First-principles data

| crystal | space group | case | method | remark | result | lab value |
|---|---|---|---|---|---|---|
| Cs₂SiAs₂ | Ibam, #72 | - | HSE | - | theoretical minimum direct energy gap 2.23 eV | - |
| Ag₆SiO₄(SO₄) | I4₁/amd, #141 | As substitutional on S | the study of a defect (r2SCAN, against HSE06's band edges) | - | formation energy of the defect with the Fermi level at mid-gap, under growth conditions that favour it 0.66 eV; mid-gap defect formation energy minimised over sites and allowed chemical potentials 0.66 eV | - |
| AgHg₂AlS₄ | Pmn2₁, #31 | neutral S vacancy, at the S-rich extreme | HSE | - | formation energy 2.00 eV | - |
| LaNi₂In₂ | C2/m, #12 | - | r2SCAN+rVV10 | - | atomic volume 20.2 Å^3/atom | - |
| Mn₈CoNi₉Al₁₈ | C2/m, #12 | (111̄)-oriented surface | r²SCAN | - | work function φ 4.71 eV | - |
| Na₄MgSi₂Se₆ | C2, #5 | - | HSE | - | theoretical band gap 3.75 eV | band gap 2.85 eV (UV-vis-NIR diffuse reflectance) |
| In₂BiTe | P3̄m1, #164 | (0001)-oriented surface | r2SCAN+rVV10 | - | E_surf 0.12 J m⁻² | - |
| Y₃GaO₆ | Cmc2₁, #36 | - | r²SCAN | - | energy of the self-trapped electron level below the conduction band edge 2.23 eV; electron self-trapping energy 0.46 eV | - |
| Ga₂Se₅ | C2/m, #12 | - | rev-vdW-DF2 | - | theoretical minimum direct energy gap 1.36 eV | - |
| Si₂Se | Cmcm, #63 | Al interstitial | the study of a defect (r2SCAN+rVV10, against HSE06's band edges) | - | formation energy of the defect with the Fermi level at mid-gap, under growth conditions that favour it 3.30 eV; interstitial formation energy at mid-gap (elemental reference) 1.95 eV | - |
| orthorhombic perovskite SrHfO₃ | Pnma, #62 | - | r²SCAN | - | atomic volume 13.6 Å^3/atom | - |
| CuAsSe | Pbcn, #60 | Cu on the Se site | a hydrogen-like model (on r2SCAN's band mass) | a hydrogen-like estimate | HSE06 defect acceptor level above the VBM 0.02 eV; min(E_T − E_V, E_C − E_T) for the deepest defect level in HSE06 0.02 eV | - |